Ga2Al3NP4 (R3m) / PBE0-1/3 / computed bandgap energy 2.30 eV
SrAg2Te2 (I4/mmm, #139) / rev-vdW-DF2 / polycrystalline shear wave velocity 1.419 km/s / elastic Debye temperature θD 156.9 K
Ba3Ga4Si2 (C2/m) / vdW-DF (remark: doubtful: it includes the strain energy of another functional's geometry) / ΔEf -0.54 eV atom⁻¹
AuAg2Sn2 (Pmma) / r²SCAN / volume 22.0 A^3/atom
Ga5N3PAs (R3m) / GGA-PBEsol (remark: doubtful) / density of electronic states g(E) within roughly 0.2 eV on either side of the Fermi level 0.070 states/eV per atom
CrFBr2 (Immm, #71) / rev-vdW-DF2 / volume 21.5 A^3/atom
cubic Laves phase ScNi2, pressure: 10 GPa / AM05 / volume 12.4 A^3/atom; vs experiment: ScNi2 (Fd-3m) at ambient pressure: volume 13.84 Å³/atom (diffraction)
Nb3C2 (P4/mbm, #127) / r²SCAN / ΔEf -0.29 eV atom⁻¹
HfAl2F8 (C2/m, #12), -1% (010) biaxial strain / HSE (remark: doubtful) / electron effective mass m* 4.20 mₑ
Co4P6N12O (I-43m, #217) / r²SCAN (remark: not the ground state) / magnetization M 0.52 Bohr magnetons per atom
Ti2IrPtNi2Ga2 (P-4m2) / GGA-PBEsol / density of electronic states g(E) within roughly 0.2 eV on either side of the Fermi level 0.856 states/eV per atom
LuSiO (R-3m, #166) / HSE (remark: without LO-TO splitting) / ω_max(Γ) 475 cm-1
FeCo2Ir2ZnGa2 (P-4m2, #115) / MACE-MPA-0 (machine-learned potential) / relative energy E_rel (reference: P4mm ordering) -10.05 meV atom⁻¹
BeSnPAs (Cc, #9) / r²SCAN / volume 21.0 A^3/atom
Lu3Co2Zn (P4/mmm) / GGA-PBEsol / lowest ω_opt(Γ) (< 0 if imaginary) 57.56 cm-1
InGa4P2As3 (Imm2, #44), -4.5% (001) biaxial strain / GGA-PBEsol / volume 21.5 A^3/atom
FeB-type TiSi (Pnma), +3% shear strain between [010] and [001] / LDA / density of electronic states g(E) within roughly 0.2 eV on either side of the Fermi level 0.322 states/eV per atom
copper molybdate (C2/c, #15) / LDA (remark: doubtful: it includes the strain energy of another functional's geometry) / ΔEf -1.78 eV atom⁻¹; vs experiment: CuMoO4 (P-1): formation enthalpy -225 kcal/mol (298 K)
rubidium niobate (P4mm, #99) / PET-OMAD-S (machine-learned potential) / volume 16.0 A^3/atom; vs experiment: RbNbO3 (P-1): volume 17.27 Å³/atom (diffraction)
MgSc2Ir (P4/mmm) / PET-OMat-S (machine-learned potential) / ΔEf -0.56 eV atom⁻¹
TlAlPAs (Cm, #8) / MACE-MPA-0 (machine-learned potential) (remark: without LO-TO splitting) / ω_max(Γ) 380 cm-1
BaZnCu2P2 (P-3m1) / r²SCAN / density of electronic states g(E) within roughly 0.2 eV on either side of the Fermi level 0.076 states/eV per atom
Ruddlesden–Popper K3Cd2F7 (I4/mmm, #139) / r²SCAN / ρ 3.724 g cm⁻³ / avg. NN distance rNN 2.324 Å / unit-cell parameter a 4.397 Å / c-axis length 21.92 Å / average Cd-site bond length (6 nearest neighbors) 2.200 Å
K2RuF6 (P-3m1) / mBEEF / computed bandgap energy 0.00 eV